1. intermetallic Ag5Al4 (Immm), -2.4% (010) biaxial strain: LAK density of states within about 0.2 eV of the Fermi level 0.314 states/eV per atom
2. intermetallic Sc2MnNi (P4/mmm): r2SCAN net moment 0.86 μB/atom
3. Ti4ReSe8 (C2/m): SOGGA computed band gap 0.00 eV
4. Hf2Ta3Sb4 (Cm): PBEsol volume 21.5 Å³/atom
5. Ca2MgZnN (calcium magnesium zinc nitride) (P4/mmm): r²SCAN+SOC computed band gap 0.00 eV
6. intermetallic Ni2Co4Al3 (P-3m1), at the lattice parameters of Ti2Co4Al3: r2SCAN density of states within about 0.2 eV of the Fermi level 0.623 states/eV per atom, spin polarisation near the Fermi level -47.04 %, largest spin moment on one atom 1.613 μB
7. intermetallic Fe5Sn (P-3m1), -4.5% (0001) biaxial strain: PBEsol+DMFT largest lasting moment of a d shell in the paramagnet 2.123 μB, largest instantaneous moment of a d shell 2.479 μB
8. La2RhNiB2N2 (P-4m2): r2SCAN elastic constant C33 273.5 GPa, elastic constant C44 72.16 GPa, Poisson's ratio (Hill average) 0.303, longitudinal speed of sound in a polycrystal 5.984 km/s, transverse speed of sound in a polycrystal 3.180 km/s, elastic Debye temperature 444.6 K
9. LaNiO6Br (P312), at the lattice parameters of LaNiO6I: r²SCAN+rVV10 net moment 0.22 μB/atom
10. V2Pt2Se5Te3 (P3m1): rVV10 spin polarisation near the Fermi level 61.44 %, shear modulus (Hill average) 17.24 GPa, Young's modulus (Hill average) 45.83 GPa, elastic constant C11 95.19 GPa, elastic constant C12 51.78 GPa, elastic constant C13 30.53 GPa
11. chalcopyrite CuInS2 (I-42d), at a pressure of 6 GPa: HSE06 computed smallest direct gap 1.504 eV; vs experiment: CuInS2 (chalcopyrite, I-42d) at ambient pressure: band gap = 1.55 eV (direct)
12. LaY2ScP4 (lanthanum yttrium scandium phosphide) (Imma): HSE06 (remark: doubtful: it includes the strain energy of another functional's geometry) energy of formation -1.71 eV/atom
13. La2Co2Ge (lanthanum cobalt germanide) (R-3m): MACE-MPA-0 (machine-learned potential) (remark: doubtful: the cell is unstable against strain in DFT) elastic constant C44 11.93 GPa, Poisson's ratio (Hill average) 0.320, longitudinal speed of sound in a polycrystal 3.576 km/s, transverse speed of sound in a polycrystal 1.842 km/s, elastic Debye temperature 214.1 K
14. Pb3GeO8 (P2), -1.5% (001) biaxial strain: r2SCAN energy relative to the unstrained cell 4.425 meV/atom, mean in-plane stress, positive in tension -3.602 GPa
15. LiZn2AlSe4 (I-4): r2SCAN energy of formation -1.04 eV/atom
16. TiSiO4 (P2_1): rigid-ion Morse (force field) volume 18.4 Å³/atom
17. intermetallic Mg6Pd2AlGa (Pmm2), uniaxial strain ε = -0.5% along [010]: HSE12s volume 19.2 Å³/atom
18. YScO3 (yttrium scandium oxide) (Pnma), uniaxial strain ε = -3% along [001]: GW (G₀W₀@r²SCAN) onset of strong absorption (10 per μm) 7.166 eV, reflectance at 589 nm 10.69 %, refractive index at 589 nm 1.971, extinction coefficient at 589 nm 0.000, refractive index at 193 nm 2.406, extinction coefficient at 193 nm 0.000
19. Ag6SbNbS8 (P-4m2): MACE-MPA-0 (machine-learned potential) energy of formation -0.22 eV/atom
20. ordered Cs0.5K1.5S (P-4m2): r2SCAN elastic constant C13 11.78 GPa, elastic constant C33 31.71 GPa, elastic constant C44 4.41 GPa, Poisson's ratio (Hill average) 0.340, longitudinal speed of sound in a polycrystal 3.413 km/s, transverse speed of sound in a polycrystal 1.681 km/s
21. TiGaO3 (titanium gallium oxide) (R3c): r2SCAN volume 10.3 Å³/atom
22. Rb2UBr6 (rubidium uranium bromide) (Fm-3m): r2SCAN largest spin moment on one atom 2.134 μB
23. ferroelectric LiTaO3 (R3c): LDA computed band gap 3.70 eV; vs experiment: band gap = 4.8 eV (powder, UV-vis diffuse reflectance)
24. LiLuRhSb (lithium lutetium rhodium antimonide) (F-43m): LDA mean electron mass 3.67 m_e
25. chalcopyrite LiInTe2 (I-42d): PBEsol volume 32.4 Å³/atom
26. InGa2AlSb4 (indium gallium aluminum antimonide) (Aem2): LDA energy of formation -0.12 eV/atom
27. UGeO4 (I4_1/amd): PBEsol+SOC net moment 0.28 μB/atom
28. AgCuGa2Te3Se (Pc): r²SCAN+SOC (remark: doubtful: it includes the strain energy of another functional's geometry) energy of formation -0.34 eV/atom
29. Ca3CoO (calcium cobalt oxide) (Pm-3m), magnetic configuration: parallel: PBEsol volume 20.4 Å³/atom
30. Pt3SiGe4 (Pm): r2SCAN elastic Debye temperature 252.5 K
31. Li2CdSiSe3Te (Cm): HSE06 computed smallest direct gap 2.509 eV, hole mass (harmonic mean over directions) 0.964 m_e
32. intermetallic Rh3Co2 (Cmmm): PBEsol lattice constant a 3.900 Å, lattice constant b 12.27 Å, lattice constant c 2.604 Å, density 11.37 g/cm³, mean distance to the nearest neighbour 2.443 Å